Calculated properties

## Mg4STe3 (space group Pmm2)
GGA-PBEsol results
formation energy from the elements: -0.9 eV per atom

## CuNiP (space group P4/nmm)
GGA-PBEsol results
bulk modulus B: 169 GPa

## MnFe2ZnN (space group P4/mmm)
r²SCAN results
unit-cell parameter a: 3.770 angstrom
c-axis length: 4.017 angstrom
density: 7.154 g/cc
mean nearest-neighbour (NN) spacing: 2.066 angstrom
shortest N–neighbor distance in the first coordination shell: 1.885 angstrom
maximum first-shell bond length around nitrogen: 2.009 angstrom

## Pt2RhCu3 (space group P4/mmm)
GGA-PBEsol results
remark: without LO-TO splitting
highest phonon wavenumber at q = 0 (without LO–TO splitting): 253 cm^-1

## CsRb2KAu2Bi2 (space group Pm)
HSE results
remark: doubtful: it includes the strain energy of another functional's geometry
ΔH_mix relative to CsK3Au2Bi2 (Pm) and CsRb3Au2Bi2 (Pm): -0.481 meV per atom

## Mo2GeSi3 (space group Amm2)
GGA-PBEsol results
longitudinal acoustic velocity (polycrystalline average): 7.968 km/s
polycrystalline transverse sound velocity: 5.043 km/s
Debye temperature (elastic): 691.0 K

## cuprite cuprous oxide, -3% [110] uniaxial strain
PET-OMat-S (machine-learned potential) results
strain energy Es: -0.867 meV per atom
axial stress under uniaxial loading (tensile positive): 0.485 GPa

## Mn2Sn (space group P4/nmm)
PET-OMat-S (machine-learned potential) results
average volume per atom: 17 Å^3/atom
measured: Mn2Sn (P63/mmc): volume = 15.48 Å³/atom (diffraction)

## Mg3ZnSTe3 (space group R3m)
B3LYP results
average volume per atom: 31 Å^3/atom

## LuCuSn (space group P63mc)
HSE results
formation energy from the elements: -0.6 eV per atom

## Co3N (space group P-6m2)
GGA-PBEsol results
average volume per atom: 9 Å^3/atom

## Cu2AlGaTe4 (space group I-4)
r²SCAN results
density: 5.568 g/cc
mean nearest-neighbour (NN) spacing: 2.593 angstrom
unit-cell parameter a: 6.038 angstrom
c-axis length: 12.01 angstrom
average distance between Al and its 4 nearest neighbours: 2.641 angstrom
average distance between Ga and its 4 nearest neighbours: 2.649 angstrom

## RhNi (space group P4/mmm)
LDA results
average volume per atom: 12 Å^3/atom

## RbPtO6Cl (space group P312), +1% uniaxial strain along [0001], other dimensions held
HSE results
calculated minimum direct band gap: 3.418 eV

## CdO (space group Pm-3n)
r²SCAN results
bulk modulus B: 86 GPa
measured: CdO (Fm-3m): bulk modulus = 150 GPa (powder, high-pressure X-ray diffraction)

## Tl2ZnGeS4 (space group I-42m)
GGA-PBEsol results
formation energy from the elements: -0.5 eV per atom